Computed values

Ga4Al2P3As3 (P-4m2), +1.5% uniaxial strain along [100]; DFT-PBEsol; energy relative to the unstrained cell: 1.779 meV/atom; uniaxial stress, positive in tension: 1.760 GPa
HfTaZn (Ima2); DFT-r2SCAN; volume: 17.8 Å³ per atom
ClH6IO2 (R3m); SevenNet-l3i5+D3(BJ) (machine-learned potential); bulk modulus: 13 GPa
AuPd3 (I4/mmm), at p = 2 GPa; DFT-r2SCAN; change in volume: -1.098 %
LaPtSiN (P4/nmm); PET-OMat-S (machine-learned potential); formation energy: -1.26 eV per atom
AsAuO4Pb (P-1); MACE-MPA-0 (machine-learned potential) (remark: doubtful: it relaxed to a cell whose proportions differ from the given one's by over 8%); formation energy: -1.17 eV per atom
Ga4SnSb2Te (I-42m), at 4 GPa; DFT-PBEsol; lowest optical phonon at the zone centre (negative if imaginary): 36.39 cm⁻¹
CuSe2Tl (P-4m2), in the CuInSe2 lattice; DFT-PBEsol; calculated band gap: 0.00 eV
Cs2F6Hf (P-3m1), in the Fr2HfF6 lattice; DFT-r2SCAN; calculated smallest direct gap: 8.077 eV
SrYZn (I4/mmm); DFT-PBEsol; volume: 30.7 Å³ per atom
SnZrI6 (R-3); DFT-PBEsol; density: 5.223 g/cm³; mean distance to the nearest neighbour: 2.879 Å; lattice constant a: 7.323 Å; lattice constant c: 19.95 Å; mean distance from I to its nearest neighbour: 2.842 Å
BiLiSr (P4/nmm); DFT-r2SCAN; hole mass (harmonic mean over directions): 0.212 m_e
HfMgPdPt (F-43m); r2SCAN+D3(BJ)-ATM; formation energy: -0.92 eV per atom
IO6RbSr2 (R-3); DFT-r2SCAN; hole mass (harmonic mean over directions): 2.845 m_e
AsF6K (R-3), +3% [0001] uniaxial strain; DFT-r2SCAN; lowest optical phonon at the zone centre (negative if imaginary): 67.54 cm⁻¹; mean electronic relative permittivity: 1.948; long-wavelength refractive index (mean over directions): 1.396; birefringence (extraordinary less ordinary index): 0.008
AsCuNa2S4 (I-42m); DFT-PBEsol; calculated smallest direct gap: 0.670 eV
Na2CdGeSe4 (I-42m); DFT-PBEsol; volume: 23.5 Å³ per atom
AlN2Sc (P4mm); DFT-HSE06; calculated band gap: 1.32 eV
GeSi (P-6m2), +3.6% shear deformation between [0001] and [11-20]; Tersoff (force field) (remark: without LO-TO splitting); highest zone-center phonon frequency: 502 cm⁻¹ [lab value: Si0.5Ge0.5 (diamond-type random alloy, Fd-3m): highest zone-centre phonon 490 cm⁻¹ (film, 300 K, Raman scattering)]
AgAu2Zn (C2/m); DFT-HSE06; density of states within about 0.2 eV of the Fermi level: 0.242 states/eV per atom; mean Fermi velocity: 12.30 10⁵ m/s
Hf2ZrS4Se2 (Cm); r2SCAN+D3(BJ); volume: 23.5 Å³ per atom
ZnBe4SSe4 (I-4m2); DFT-PBEsol; lowest optical phonon at the zone centre (negative if imaginary): 69.29 cm⁻¹
Zr3TiS8 (R-3m); TASK; calculated smallest direct gap: 1.179 eV
F6K2Zr (P-31m); DFT-PBEsol; elastic constant C33: 40.34 GPa; elastic constant C44: 19.88 GPa; Poisson's ratio (Hill average): 0.311; longitudinal speed of sound in a polycrystal: 4.141 km/s; transverse speed of sound in a polycrystal: 2.169 km/s; elastic Debye temperature: 274.9 K
HfTi2GeO8 (Pmmm); DFT-PBEsol; volume: 10.7 Å³ per atom
AuPt3 (P4/mmm); r2SCAN+rVV10; formation energy: 0.04 eV per atom
Ir3Ti (Pm-3m), in the TiNi3 lattice; SevenNet-0 (machine-learned potential) (remark: without LO-TO splitting); highest zone-center phonon frequency: 314 cm⁻¹
AgCuInZn (F-43m); rMGGAC (remark: doubtful); mean Fermi velocity: 15.59 10⁵ m/s
AlFeMn (P4/nmm); PBEsol+DMFT; largest lasting moment of a d shell in the paramagnet: 1.012 μB; largest instantaneous moment of a d shell: 2.032 μB; mass enhancement of the quasiparticles: 2.111
HgMg3SeTe3 (Amm2); MACE-MPA-0 (machine-learned potential); formation energy: -0.79 eV per atom
LaAu2ZnAl (I-4m2); PET-OMat-S (machine-learned potential); elastic constant C44: 30.42 GPa; Poisson's ratio (Hill average): 0.413; longitudinal speed of sound in a polycrystal: 3.329 km/s; transverse speed of sound in a polycrystal: 1.284 km/s; elastic Debye temperature: 156.3 K
Ca3MgN (Pm-3m); SOGGA; volume: 24.3 Å³ per atom